When Sr2Zn4In3Al (space group P-4m2, tetragonal) is calculated with DFT (r2SCAN), the average net Bader charge per Sr atom is 1.37 e, the average net Bader charge per Zn atom is -0.46 e, the average net Bader charge per In atom is -0.41 e and the average net Bader charge per Al atom is 0.31 e. When La3Cu2Zn2P4 (space group P-3m1, trigonal) is calculated with DFT (r2SCAN), the unscreened plasma energy of the conduction electrons is 2.98 eV, the lowest bare plasma energy over all polarisations is 1.90 eV, the lowest volume plasmon energy Ep is 0.86 eV, the extent of the optically clear region above the plasmon energy is 0.00 eV, the αs (opaque sample) is 59 % and the T_lum (film thickness 10 nm) is 36 %. When RbAlAs2O7 (space group P-1, triclinic) is calculated with DFT (r2SCAN), the aluminum electric field gradient (Vzz) is 0.71 ×10²¹ V/m², the asymmetry parameter of the electric field gradient at Al is 0.28, the size of the Al NMR quadrupolar coupling CQ is 2.50 MHz and the position of the highest-frequency peak in the aluminum NQR spectrum is 0.739 MHz. When low-temperature tetragonal (LTT) Nd2NiO4 is calculated with r²SCAN+U, the average net Bader charge per Nd atom is 2.15 e, the average net Bader charge per Ni atom is 1.26 e and the average net Bader charge per O atom is -1.39 e. We ran DFT (r2SCAN) on EuHfF7 (space group P2_1, monoclinic) and found that its local magnetic moment on Eu is 5.86 Bohr magnetons. We ran DFT (r2SCAN) on SrPd4Te2 (space group P4_2/mnm, tetragonal) and found that its E_form is -0.7 eV atom⁻¹. When Ba2Pd6CuGe (space group C2/m, monoclinic) is calculated with DFT (r2SCAN), the bare plasma frequency ωpl is 3.26 eV, the root mean square (RMS) electron velocity on the Fermi surface is 5.23 ×10⁵ m/s, the ρ0λ product is 24.9 ×10⁻¹⁶ Ω m², the lowest plasma frequency ωp is 2.88 eV, the largest intraband plasma frequency is 3.64 eV and the ρλ along the most favorable axis is 19.9 ×10⁻¹⁶ Ω m². When WFeCo2 (space group Fm-3m, cubic) is calculated with DFT (r2SCAN), the local magnetic moment on W is 0.04 Bohr magnetons, the local magnetic moment on Fe is 3.11 Bohr magnetons and the local magnetic moment on Co is 1.70 Bohr magnetons. In the lab, Ru2MnGe (Fm-3m) shows an ordered moment of 3.8 μB (for Mn, neutron diffraction). We ran DFT (r2SCAN) on full-Heusler Ru2MnGe and found that its largest local spin moment inside an integration sphere is 3.37 Bohr magnetons. We ran DFT (r2SCAN) on fergusonite lutetium tantalate (space group C2/c, monoclinic) and found that its lutetium electric field gradient (Vzz) is -7.23 ×10²¹ V/m², its asymmetry parameter of the electric field gradient at Lu is 0.84, its size of the Lu NMR quadrupolar coupling CQ is 610 MHz, its position of the highest-frequency peak in the lutetium NQR spectrum is 121 MHz, its tantalum electric field gradient (Vzz) is -26.7 ×10²¹ V/m² and its asymmetry parameter of the electric field gradient at Ta is 0.26. We ran r²SCAN+rVV10 on C6H4BClF3NO2 (space group C2/c, monoclinic) and found that its size of the N NMR quadrupolar coupling CQ is 4.08 MHz, its position of the highest-frequency peak in the nitrogen NQR spectrum is 3.16 MHz, its chlorine electric field gradient (Vzz) is 34.5 ×10²¹ V/m², its asymmetry parameter of the electric field gradient at Cl is 0.19, its size of the Cl NMR quadrupolar coupling CQ is 68.2 MHz and its position of the highest-frequency peak in the chlorine NQR spectrum is 34.3 MHz. We ran DFT (r2SCAN) on Er5Ni2In4 (space group Pbam, orthorhombic) and found that its average volume of erbium atoms by Bader partitioning is 17.5 Å³, its average volume of nickel atoms by Bader partitioning is 20.5 Å³ and its average volume of indium atoms by Bader partitioning is 29.6 Å³. We ran r²SCAN+rVV10 on C10H10Br6N2O2U (space group P-1, triclinic) and found that its G-modulus is 4.6 GPa, its Young's modulus E is 12.4 GPa, its Poisson's ratio σ is 0.34, its density is 3.13 g cm⁻³, its bulk modulus of elasticity is 11.8 GPa and its universal anisotropy is 4.3. We ran r²SCAN with spin–orbit coupling on C11H12Cl2N2OS2 (space group P-1, triclinic) and found that its spin splitting of the valence band is 0.00 meV, its k-linear spin-splitting coefficient of the valence band is 0.00 eV Å, its magnitude of the conduction-band spin splitting is 0.00 meV and its linear spin-splitting coefficient of the conduction band is 0.00 eV Å. When Ba2CuCr2F14 (space group C2/c) is calculated with r²SCAN+U, the local magnetic moment on Cu is -0.88 Bohr magnetons and the local magnetic moment on Cr is 1.69 Bohr magnetons. Experimentally, LaSF (P4/nmm) has a band gap of 2.71 eV (powder, diffuse reflectance). We ran hybrid DFT (HSE06) on PbFCl-type lanthanum fluorosulfide and found that its theoretical min. direct gap is 2.41 eV and its theoretical band gap with SOC is 2.38 eV. When AlPoBr (space group P2_1/c, monoclinic) is calculated with r²SCAN shifted to the HSE06 gap with spin–orbit coupling, the n∞ is 2.40, the high-frequency dielectric constant is 5.77, the refractive index n (λ = 589 nm) is 2.64, the static electronic birefringence is 0.237, the birefringence (λ = 589 nm) is 0.401 and the photon energy at which the direct absorption coefficient reaches 1 μm⁻¹ is 2.58 eV. We ran r²SCAN+rVV10 on C20H20MnN6O10 (space group P-1, triclinic) and found that its dNN(C–C) is 1.36 Å and its shortest Mn–N distance is 2.16 Å. We ran DFT (r2SCAN) on MnCo2 (space group Cmcm, orthorhombic) and found that its 11 component of the elastic stiffness tensor in Voigt notation is 277 GPa, its 12 component of the elastic stiffness tensor in Voigt notation is 128 GPa, its 13 component of the elastic stiffness tensor in Voigt notation is 125 GPa, its 22 component of the elastic stiffness tensor in Voigt notation is 337 GPa, its 23 component of the elastic stiffness tensor in Voigt notation is 50.8 GPa and its 33 component of the elastic stiffness tensor in Voigt notation is 359 GPa. When Cs2SrCaAs2 (space group P-4m2, tetragonal) is calculated with hybrid DFT (HSE06), the theoretical min. direct gap is 2.12 eV and the theoretical band gap with SOC is 1.93 eV. We ran DFT (r2SCAN) on BaMg2Ge2 (space group P4/nmm, tetragonal) and found that its average net Bader charge per Ba atom is 1.20 e, its average net Bader charge per Mg atom is 1.49 e and its average net Bader charge per Ge atom is -2.09 e. We ran DFT (r2SCAN) on CaLaPd2Al4 (space group Amm2, orthorhombic) and found that its interband ε2 at 3 eV is 10 and its interband ε2 at 5 eV is 6.3. We ran hybrid DFT (HSE06) on MnIn2Cl2F2 (space group C2/m) and found that its theoretical band gap Eg is 2.7 eV. We ran DFT (r2SCAN) on Ti6MoNi5 (space group Immm, orthorhombic) and found that its shortest Ti–Ni distance is 2.52 Å and its shortest Ti–Mo distance is 2.63 Å. We ran hybrid DFT (HSE06) on FrNaTe (space group P4/nmm, tetragonal) and found that its theoretical min. direct gap is 2.59 eV, its theoretical band gap with SOC is 2.16 eV and its theoretical direct gap Eg,dir with spin-orbit coupling included is 2.29 eV. We ran DFT (r2SCAN) on Ca2Ni12As7 (space group P-6, hexagonal) and found that its Fermi-level density of states is 0.71 per eV per atom. When MnV3(PO4)4 (space group Pm, monoclinic) is calculated with r²SCAN+U, the 44 component of the elastic stiffness tensor in Voigt notation is 57.8 GPa, the 55 component of the elastic stiffness tensor in Voigt notation is 42.3 GPa, the 66 component of the elastic stiffness tensor in Voigt notation is 33.0 GPa, the 15 component of the elastic stiffness tensor in Voigt notation is -3.2 GPa, the 25 component of the elastic stiffness tensor in Voigt notation is -2.6 GPa and the 35 component of the elastic stiffness tensor in Voigt notation is 4.3 GPa. We ran DFT (r2SCAN) on Ba3Pd7Cu2 (space group R-3m, rhombohedral) and found that its ⟨ε2^inter⟩ (800–2500 nm) is 20. When LaCoGa3 (space group I4mm, tetragonal) is calculated with DFT (r2SCAN), the size of the Co NMR quadrupolar coupling CQ is 22.4 MHz and the position of the highest-frequency peak in the cobalt NQR spectrum is 4.78 MHz. We ran DFT (r2SCAN) on Au6Zn (space group R-3m, rhombohedral) and found that its average net Bader charge per Au atom is -0.12 e and its average net Bader charge per Zn atom is 0.70 e. We ran DFT (r2SCAN) on Ni2AuZn4 (space group I4/mmm, tetragonal) (remark: elastically unstable) and found that its density is 9.56 g cm⁻³. When Ba2GeSb2 (space group C2/m, monoclinic) is calculated with r²SCAN+rVV10, the average net Bader charge per Ba atom is 1.26 e, the average net Bader charge per Ge atom is -0.42 e and the average net Bader charge per Sb atom is -1.05 e.